Simulation summary

According to PET-OMat-S (machine-learned potential), GaAl2P2Sb (I-4m2, no. 119) (biaxially strained by +1% in the (001) plane) has a κl,avg (300 K) of 22.36 W/(m·K), a κL (⊥ c, 300 K) of 26.64 W/(m·K) and an average lattice thermal conductivity of the isotopically pure crystal at 300 K of 22.93 W/(m·K). At the PET-MAD-S 1.6 (machine-learned potential) level, SiO2 (I-42d, no. 122) shows a κl,avg (300 K) of 15.24 W/(m·K), a κL (⊥ c, 300 K) of 16.21 W/(m·K), a lattice thermal conductivity parallel to c (300 K) of 13.30 W/(m·K) and an average lattice thermal conductivity of the isotopically pure crystal at 300 K of 15.27 W/(m·K). Experimentally, SiO2 (amorphous, fused quartz glass) has a thermal conductivity of 1.4 W/(m K). Experimentally, SiO2 (low quartz, P3121) has a thermal conductivity of 10.4 W/(m K) (single crystal, along c, 298 K). Experimentally, SiO2 (quartz, P3121) has a thermal conductivity of 6.7 W/(m K) (single crystal, in the basal plane, 298 K). At the PET-MAD-S 1.6 (machine-learned potential) level, MgZnS2 (P3m1, no. 156) (uniaxial strain ∥ [1-100]: +1%) shows a κl,avg (300 K) of 17.87 W/(m·K), a κL (⊥ c, 300 K) of 19.24 W/(m·K), a lattice thermal conductivity parallel to c (300 K) of 15.14 W/(m·K) and an average lattice thermal conductivity of the isotopically pure crystal at 300 K of 18.72 W/(m·K). At the PET-OMat-S (machine-learned potential) level, GeO2 (I4/m) shows a κl,avg (300 K) of 18.86 W/(m·K), a κL (⊥ c, 300 K) of 12.84 W/(m·K), a lattice thermal conductivity parallel to c (300 K) of 30.91 W/(m·K) and an average lattice thermal conductivity of the isotopically pure crystal at 300 K of 19.34 W/(m·K). Experimentally, GeO2 (P42/mnm) has a thermal conductivity of 52.9 W/(m K) (film, 1100 nm, along c, 300 K, time-domain thermoreflectance).